Computed values

[PBEsol+SOC] Rb2CuMnCl6 (space group P-3m1): density of electronic states g(E) within roughly 0.2 eV on either side of the Fermi level = 0.475 states/eV per atom, maximum local spin moment = 4.121 μB, magnitude of the largest atomic orbital magnetic moment = 0.047 μB
[r2SCAN+D3(BJ)] V3Te2Se4 (space group Cm), +2% strain along the [010] axis, no transverse cell relaxation: density of electronic states g(E) within roughly 0.2 eV on either side of the Fermi level = 0.483 states/eV per atom, elastic strain energy = 2.740 meV/atom, σ_uniaxial (tensile > 0) = 2.322 GPa
[r2SCAN meta-GGA] Cu3Si2GeP6 (space group C2): ρ = 3.911 g/cm3, avg. NN distance r_NN = 2.262 Å, unit cell dimension a = 12.33 Å, length of lattice vector b = 5.046 Å, lattice constant c = 7.553 Å, β (conventional cell) = 114.1 deg
[r2SCAN meta-GGA] Ta4WC4 (space group I4/m): density of electronic states g(E) within roughly 0.2 eV on either side of the Fermi level = 0.239 states/eV per atom
[DFT (PBEsol)] Sr2Ni2SiGe5 (space group Amm2): density of electronic states g(E) within roughly 0.2 eV on either side of the Fermi level = 0.369 states/eV per atom
[LAK] AlO (space group Imm2), -2% biaxial strain in the (010) plane: directionally averaged hole effective mass (harmonic mean) = 1.341 m_0, elastic strain energy = 10.24 meV/atom, average in-plane normal stress (+ tensile, − compressive) = -5.393 GPa
[r2SCAN+D3(BJ)] C10H18Br2N4S2Sn (space group P-1) (remark: without LO-TO splitting): highest phonon wavenumber at q = 0 (without LO–TO splitting) = 3443 cm⁻¹
[r2SCAN meta-GGA] Ag3PtGa3Ge2 (space group P-62m): ρ = 9.114 g/cm3, avg. NN distance r_NN = 2.697 Å, unit cell dimension a = 7.333 Å, lattice constant c = 3.416 Å, average distance from the Ag site to its 11 nearest neighbors = 2.955 Å
[r2SCAN meta-GGA] NiCuAl4 (space group P3m1), -2% biaxial strain in the (10-10) plane: lattice constant c = 12.16 Å, ρ = 4.723 g/cm3, avg. NN distance r_NN = 2.512 Å, min. Ni–1NN distance = 2.424 Å, first-shell Ni bond distance (max.) = 2.799 Å, relative change in the (10-10) interplanar spacing = 1.825 %
[r2SCAN+D3(BJ)] HfSn2S6 (space group C2/m): ρ = 4.904 g/cm3, avg. NN distance r_NN = 2.550 Å, unit cell dimension a = 13.39 Å, length of lattice vector b = 3.641 Å, lattice constant c = 8.757 Å, β (conventional cell) = 105.3 deg
[HSE06 hybrid DFT] Cs3K2AuBi2 (space group R-3m): ρ = 5.140 g/cm3, avg. NN distance r_NN = 3.415 Å, unit cell dimension a = 6.366 Å, lattice constant c = 30.15 Å, mean first-shell distance ⟨R⟩ for the Bi site = 2.763 Å
[r2SCAN+D3(BJ)] Sb2InSn (space group P4/mmm), -2% biaxial strain in the (001) plane (remark: doubtful: the k-mesh, or the interpolation on it, may be too coarse): density of electronic states g(E) within roughly 0.2 eV on either side of the Fermi level = 0.446 states/eV per atom, avg. Fermi velocity v_F = 9.546 10⁵ m/s
[r2SCAN meta-GGA] Nb4CrMoB4 (space group P4/m), keeping the Nb4CrFeB4 lattice: computed VBM–CBM gap = 0.00 eV
[PBEsol+D3(BJ)] PICl6 (space group P-421m) (remark: doubtful): electron effective mass = 4.37 m_0
[PET-OMat-S (machine-learned potential)] NiGeO3 (space group R-3), R-3 configuration, 62% heteroatomic pairs (remark: not the ground state): C44 = 54.97 GPa, largest normal-mode wavenumber at the simulation cell's Brillouin-zone center = 707.5 cm⁻¹, energy relative to the R-3 ordering with 25% unlike pairs = 149.7 meV/atom, Hill-averaged Poisson ratio = 0.345, polycrystalline longitudinal elastic wave velocity v_l = 6.316 km s⁻¹, polycrystalline transverse sound velocity = 3.071 km s⁻¹
[DFT (PBEsol)] Cr2BiTe6 (space group P-31m): magnetization M = 0.50 μB/atom
[vdW-DF3-opt2] TaGeSb (space group P4/nmm): computed VBM–CBM gap = 0.00 eV
[r2SCAN+D3(BJ)] YHCl2 (space group P63/mmc), ε_[1-100] = +1%, uniaxial: avg. transverse strain ε_T = -0.211 %
[mBEEF] Ti3Rh (space group Cmcm): ΔH_f = -0.50 eV per atom
[DFT (PBEsol)] RuPN (space group Pmn21), ordered Pmn21 structure: volume = 11.3 Å³ per atom
[DFT-LDA] BeZnSn2As4 (space group I-42m): strong-absorption edge at α = 10 × 10⁴ cm⁻¹ = 1.395 eV, reflectivity R(λ = 589 nm) = 40.69 %, n(589 nm) = 3.917, optical constant k at λ = 589 nm = 1.497, n(193 nm) = 1.039, optical constant k at λ = 193 nm = 2.331
[r2SCAN meta-GGA] Sc5Sb4Se (space group I4/m): volume = 24.5 Å³ per atom
[DFT-LDA] La2Cu2PbSn (space group P-6m2), +1.6% (0001) biaxial strain: volume = 24.1 Å³ per atom
[DFT (PBEsol)] Ca2In (space group Cmcm) (remark: doubtful: the cell's symmetry or starting geometry may have kept it from a lower structure): volume = 31.5 Å³ per atom [experiment: Ca2In (Pnma): volume 32.53 Å³/atom (diffraction)]